1. Na3PSe3S in R3m, No. 160: PBEsol0 calculated smallest direct gap 3.005 eV
2. ordered Ga0.25Al0.75N in R3m, No. 160, (0001) in-plane biaxial strain of -2%: GW (G0W0@PBE) calculated smallest direct gap 4.677 eV [observed: Ga0.25Al0.75N (alloy, wurtzite, P63mc): band gap 5.25 eV (film, 300 K, deep-UV photoluminescence)]
3. ordered Mg0.4Zn0.6S0.8Te0.2 in R3m, No. 160, (0001) in-plane biaxial strain of +1.5%: GW (G0W0@r2SCAN) calculated smallest direct gap 1.787 eV
4. magnesium nitride (Mg3N2) in R-3c, No. 167, under uniaxial strain of +1% in the [0001] direction: DD-PBE0 calculated smallest direct gap 2.364 eV [observed: unstrained Mg3N2 (Ia-3): band gap 2.8 eV]
5. ordered In0.25Al0.75P0.75As0.25 in Pmm2, No. 25: MN15 calculated smallest direct gap 3.387 eV
6. Mg4Zn3O7 in I4/mmm, -4.5% biaxial strain in the (001) plane: SCAN+rVV10 calculated smallest direct gap 3.518 eV
7. K2PdSe2 in Immm, on the lattice of K2PdS2: LAK calculated smallest direct gap 1.909 eV
8. BaCaBiBr in R-3m: PBEsol calculated smallest direct gap 1.921 eV
9. Pb3SnSTe3 in R3m, No. 160: TPSSh calculated smallest direct gap 0.905 eV
10. Ba5P4 in Cmce, No. 64, (001) in-plane biaxial strain of -1.5%: vdW-DF2 calculated smallest direct gap 1.075 eV
11. orthorhombic lanthanum scandate in Pnma, No. 62, under uniaxial strain of -1.2% in the [010] direction: GW (G0W0@r2SCAN) calculated smallest direct gap 6.559 eV [observed: unstrained LaScO3 (Pnma): band gap 6.0 eV (onset of optical conductivity)]
12. ordered CdS0.25Te0.75 in Amm2, No. 38: r²SCAN calculated smallest direct gap 0.682 eV
13. α-LiFeO2-type lithium indium oxide: HSE06 calculated smallest direct gap 4.070 eV
14. SbAs3O4F4 in P1, No. 1: vdW-DF3-opt1 calculated smallest direct gap 3.862 eV
15. ordered Cd0.5Zn0.5S0.875Se0.125 in P3m1, No. 156: TASK calculated smallest direct gap 2.263 eV
16. Al2WO6 in P-31m, No. 162, -3.6% biaxial strain parallel to (0001), zero out-of-plane strain: r2SCAN+D3(BJ)-ATM calculated smallest direct gap 3.565 eV
17. Ga2Se2Te in I41md, +4.5% biaxial strain in the (100) plane: MS1 calculated smallest direct gap 1.554 eV
18. AgAlS2 in R-3m: DD-r2SCANH calculated smallest direct gap 3.488 eV [observed: AgAlS2 (chalcopyrite, I-42d): band gap 3.13 eV]
19. BaLaBS4 in C2/m, No. 12: WC calculated smallest direct gap 1.942 eV
20. BSeCl in Amm2, No. 38: HSE06+D3 calculated smallest direct gap 2.921 eV
21. zinc metagermanate (ZnGeO3) in R-3, No. 148, using the ZnSnO3 cell parameters: r²SCAN calculated smallest direct gap 1.798 eV
22. ordered AuBr0.5I0.5 in P4_2cm, No. 101: HSE06+D3(BJ) (remark: doubtful: it relaxed to a cell whose proportions differ from the given one's by over 8%) calculated smallest direct gap 2.623 eV, hole mass (harmonic mean over directions) 0.502 m_e, shear modulus (Hill average) 6.50 GPa, Young's modulus (Hill average) 17.53 GPa, elastic constant C11 24.85 GPa, elastic constant C12 14.48 GPa
23. TlAlPAs in P-4m2: r2SCAN+D3(BJ) calculated smallest direct gap 0.643 eV
24. Li2CdSnS4 in I-42m, No. 121: r2SCAN+D3(BJ) calculated smallest direct gap 2.377 eV [observed: Li2CdSnS4 (Pmn21): optical gap 3.26 eV (diffuse-reflectance spectroscopy)]
25. Sc2Si4O11 in P-1, No. 2, using the Al2Si4O11 cell parameters: evGW0@r2SCAN calculated smallest direct gap 7.806 eV
26. Mg2CdHgZn2Te6 in P2, No. 3, +2.4% biaxial strain parallel to (001), zero out-of-plane strain: r2SCAN+SOC calculated smallest direct gap 0.678 eV
27. RbSbTe2 in R-3m: DD-PBE0 calculated smallest direct gap 1.489 eV
28. Cd2Hg3Te5 in R3m: PBE0+SOC calculated smallest direct gap 0.609 eV
29. Ga5AlN6 in Cmmm, No. 65, (001) in-plane biaxial strain of -2%: r²SCAN calculated smallest direct gap 2.201 eV
30. ordered Sn1.5GeSi0.5N4 in R3m, No. 160: HSE06 calculated smallest direct gap 2.025 eV, hole mass (harmonic mean over directions) 0.629 m_e, shear modulus (Hill average) 154.6 GPa, Young's modulus (Hill average) 379.8 GPa, elastic constant C11 453.9 GPa, elastic constant C12 128.0 GPa
31. CsSnGaF6 in P1, No. 1, under uniaxial strain of -2.4% in the [001] direction: PBEsol calculated smallest direct gap 4.640 eV
32. Mg2Cd4TeSSe4 in C2/m, No. 12, -2.25% biaxial strain parallel to (001), zero out-of-plane strain: LC-ωPBE (remark: doubtful) calculated smallest direct gap 4.835 eV